Computed values

| crystal | space group | case | functional | remark | result | lab value |
|---|---|---|---|---|---|---|
| Zr$_{4}$CdAg | P4/mmm | - | DFT-r2SCAN | - | ρλ along the c-axis 36.09 10⁻¹⁶ Ω m² | - |
| Ca$_{2}$CdI$_{6}$ | C2/m | - | SevenNet-l3i5+D3(BJ) (machine-learned potential) | - | isotropic shear modulus μ (Hill approximation) 6.40 GPa; Young's modulus E in the Hill approximation 16.69 GPa; ν$_{H}$ 0.304 | - |
| TiCuZnCd | Pmmm | using the TiCuZnAl cell parameters | DFT-HSE06 | doubtful: it relaxed to a cell whose proportions differ from the given one's by over 8% | DOS near E$_{F}$ (about ±0.2 eV) 0.669 states/eV per atom; Fermi velocity averaged over the Fermi surface 3.320 10⁵ m/s | - |
| rock salt InAs | Fm$\bar{3}$m | (001) in-plane biaxial strain of +1% | HISS | - | lowest Γ-point phonon frequency excluding acoustic modes (imaginary reported as negative) 87.44 cm^-1 | - |
| V$_{2}$Se | P4/nmm | - | DFT (LDA) | - | DOS near E$_{F}$ (about ±0.2 eV) 0.819 states/eV per atom | - |
| argutite (GeO$_{2}$) | - | (110) in-plane biaxial strain of -0.75% | DFT-r2SCAN | - | lowest Γ-point phonon frequency excluding acoustic modes (imaginary reported as negative) 159.6 cm^-1; mean clamped-ion dielectric constant 3.954; directionally averaged long-wavelength refractive index 1.988 | unstrained GeO2 (P42/mnm): electronic permittivity 4.1 (in the basal plane); unstrained GeO2 (tetragonal, rutile, P42/mnm): refractive index 2.05 |
| cubic inverse perovskite Ca$_{3}$SiO | - | - | r2SCAN+rVV10 | - | calculated E$_{g}$ 0.15 eV | Ca3SiO (Pnma): band gap 0.87 eV (powder, diffuse reflectance) |
| Bi$_{2}$ScO$_{4}$F | C2/m | - | DFT-r2SCAN | without LO-TO splitting | highest-frequency Γ mode without LO–TO splitting 541 cm^-1 | - |
| Nb$_{5}$MoC$_{3}$N$_{3}$ | P3m1 | - | DFT-PBEsol | - | lowest Γ-point phonon frequency excluding acoustic modes (imaginary reported as negative) 79.25 cm^-1; phonon contribution to the basal-plane electrical resistivity at 300 K 21.39 μΩ-cm; c-axis electron-phonon resistivity at 300 K 66.77 μΩ-cm; electron-phonon interaction constant lambda 0.368; electronic mean free path at T = 300 K 6.247 nm | - |
| La2AgIn3 | Cm | - | DFT-PBEsol | - | lowest Γ-point phonon frequency excluding acoustic modes (imaginary reported as negative) 57.19 cm^-1; electron-phonon interaction constant lambda 0.341; electronic mean free path at T = 300 K 4.643 nm | - |
| MnCo$_{2}$Sn | Fm$\bar{3}$m | +1.5% [110] uniaxial strain | DFT (LDA) | - | DOS near E$_{F}$ (about ±0.2 eV) 0.354 states/eV per atom; Fermi velocity averaged over the Fermi surface 5.003 10⁵ m/s; spin polarization near the Fermi level 76.25 %; highest spin moment of any atom 3.086 μ_B | unstrained MnCo2Sn (L2_1, Fm-3m): ordered moment 3.6 μB (for Mn) |
| TaTiSi4 | Amm2 | - | PET-OMat-S (machine-learned potential) | - | cell volume per atom 14.7 Å^3/atom | - |
| VS2 | P42/mnm | - | MACE-MPA-0 (machine-learned potential) | - | cell volume per atom 17.2 Å^3/atom | - |
| delta-AuSn | - | +0.5% [11$\bar{2}$0] uniaxial strain | SOGGA | - | DOS near E$_{F}$ (about ±0.2 eV) 0.319 states/eV per atom; Fermi velocity averaged over the Fermi surface 11.29 10⁵ m/s | - |
| YBO$_{3}$ | P2$_{1}$/m | - | DFT-r2SCAN | - | cell volume per atom 11.2 Å^3/atom | YBO3 (Cmcm): volume 10.89 Å³/atom (diffraction) |
| ScAgS$_{2}$ | P$\bar{4}$2$_{1}$m | - | DFT-PBEsol | - | θ$_{D}$ from the mean sound velocity 349.2 K | - |